DFT results

rocksalt indium(III) nitride was studied in r²SCAN, where its K<sub>0</sub> equals 189 GPa. In the lab, InN (Fm-3m) shows a bulk modulus of 170 GPa.
Within r²SCAN, gold is found to have a K<sub>0</sub> of 155 GPa. In the lab, it shows a bulk modulus of 167 GPa (fcc, ultrasonic).
Within GGA-PBEsol, ordered GaAs<sub>0.75</sub>Sb<sub>0.25</sub> (#25) is found to have a K<sub>0</sub> of 63 GPa.
ordered InSe<sub>0.5</sub>S<sub>0.5</sub> (#160) was studied in optB88-vdW, where its K<sub>0</sub> equals 30 GPa.
Ga<sub>3</sub>P<sub>2</sub>As (#156) was studied in GFN1-xTB (tight binding), where its K<sub>0</sub> equals 65 GPa.
cubic boron nitride was studied in GGA-PBEsol, where its K<sub>0</sub> equals 388 GPa. As measured, it has a bulk modulus of 369 GPa (cubic).
Mg2GeSiO6 (R3) was studied in rigid-ion Morse (force field), where its K<sub>0</sub> equals 194 GPa.
Within PET-OMat-S (machine-learned potential), the niobium chromium aluminum carbide NbCrAlC (#186) is found to have a K<sub>0</sub> of 155 GPa.
Within GGA-PBE, Pd (Fm-3m) is found to have a K<sub>0</sub> of 170 GPa. Experiment gives it a bulk modulus of 189 GPa (fcc).
TiSi (Fm-3m) was studied in GGA-PBEsol, where its K<sub>0</sub> equals 124 GPa.
Within PET-OMat-S (machine-learned potential), the tantalum vanadium oxide TaV<sub>3</sub>O<sub>8</sub> (#47) is found to have a K<sub>0</sub> of 219 GPa.
AuIn5S8 (F-43m) was studied in GGA-PBE, where its K<sub>0</sub> equals 63 GPa.
W2MoS5Se (Cm) was studied in PET-MAD-S 1.6+D3(BJ) (machine-learned potential), where its K<sub>0</sub> equals 60 GPa.
Within PET-OMAD-S (machine-learned potential), Ca<sub>6</sub>Bi<sub>3</sub>Br<sub>2</sub>Cl (#157) is found to have a K<sub>0</sub> of 26 GPa.
InGaP2 (P3m1) was studied in GGA-PBEsol, where its K<sub>0</sub> equals 73 GPa.
Within PET-OMAD-S (machine-learned potential), Zn<sub>3</sub>Al<sub>2</sub>Ge<sub>3</sub>N<sub>8</sub> (#35) is found to have a K<sub>0</sub> of 169 GPa.